Crystal  Space group  Case  experiment  Method  Remark  Result
tetragonal Fe₄Al₂C  #141  -  -  r2SCAN  -  enthalpy of formation -0.07 eV atom⁻¹
rhombohedral In₆TeO₁₂  #148  (0001) slab  -  G0W0@r²SCAN, with the vacuum from r²SCAN  -  EA (G0W0) 5.33 eV; ionisation potential of the most stable crystal face from one-shot GW 8.53 eV
alpha-cristobalite SiO₂  #92  Li interstitial  -  r²SCAN, against HSE06's band edges  -  donor level below the CBM 1.80 eV; ionisation energy of the defect's deepest level with respect to the closer band edge 1.80 eV
scrutinyite (PbO₂)  -  -  volume 13.49 Å³/atom (diffraction)  r²SCANh  -  atomic volume 13.5 Å³ per atom
tetragonal SrNi₂(AsO₄)₂  #110  neutral vacancy on the O sublattice, in the oxygen-rich limit  -  r²SCAN+U  -  formation energy 2.91 eV
1T-TiS₂  -  (0001) slab  -  rev-vdW-DF2  -  electron work function 6.05 eV
monoclinic Sc₅Se₈  #12  -  -  PBEsol  -  ρ_calc 4.58 g/cc; formation energy ΔE_cp relative to the most competing phases 71 meV atom⁻¹; DOS(E_F) 0.33 per eV per atom
BaIrGa3  Imma  -  -  r²SCAN+rVV10  -  net spin moment 0.00 μ_B/atom
orthorhombic CaCo₂Si₃  #63  (111) slab, non-spin-polarized  -  r2SCAN  -  electron work function 3.46 eV
HgSnAs2  I-42d  (211) surface  -  RPBE  -  surface formation energy 0.24 J/m2
rhombohedral Cs₃AgTe₂  #167  -  -  HSE06  -  calculated E_g^dir 2.71 eV
tetragonal Y₅Al₂Sn  #140  -  -  r²SCAN+rVV10  -  enthalpy of formation -0.55 eV atom⁻¹
Hf2TiO6  Pbcn  (010) surface  -  r2SCAN  about 1.1 eV less on a face of like energy  VBM depth below vacuum (semi-local functional) 7.74 eV; EA (semi-local DFT) 3.91 eV
tetragonal Ag₂HgSnS₄  #121  (001) slab  -  r²SCAN+rVV10  -  surface formation energy 0.39 J/m2
monoclinic La₂N₂S  #15  -  -  HSE06  -  atomic volume 18.9 Å³ per atom
V6GaBi  Pm-3  -  -  r2SCAN  -  calculated band gap E_g 0.00 eV
orthorhombic Ca₂Rh₂As  #43  neutral vacancy on the Ca sublattice  -  r2SCAN  -  total magnetic moment change ΔM upon vacancy formation 0.00 μ_B
LiNi3O4  P-1  -  -  r2SCAN  -  enthalpy of formation -1.35 eV atom⁻¹
orthorhombic ZnAlPS  #29  -  -  r2SCAN  -  atomic volume 20.0 Å³ per atom
orthorhombic Ru₂Si₃  -  C interstitial  -  r2SCAN  -  binding energy of an extra carbon atom to the host lattice -3.45 eV; lattice volume expansion due to a single carbon interstitial 8.4 Å³; change in total magnetic moment of the cell on adding one C atom 0.00 μ_B
tetragonal Be₂SnSiAs₄  #82  Ti dopant on a Sn site  -  the study of a defect (r²SCAN, against HSE06's band edges)  -  energy of formation of the defect with the Fermi energy at the gap centre, in the growth limit that favours it 1.30 eV; formation energy of the defect on its preferred site (Fermi level at midgap, most favourable chemical potentials) 1.30 eV
orthorhombic Dy₄Ni₃Ga  #25  (001) slab  -  r2SCAN  -  CO adsorption energy (r2SCAN) -2.30 eV
rhombohedral Na₂Zn₃  #166  -  -  r2SCAN  -  ρ_calc 3.86 g/cc; formation energy ΔE_cp relative to the most competing phases 59 meV atom⁻¹; atomization energy per atom 1.33 eV atom⁻¹; DOS(E_F) 0.33 per eV per atom
rhombohedral Bi₂MgSnO₆  #146  -  -  r2SCAN  -  ρ_calc 8.19 g/cc; formation energy ΔE_cp relative to the most competing phases 31 meV atom⁻¹; atomization energy per atom 4.42 eV atom⁻¹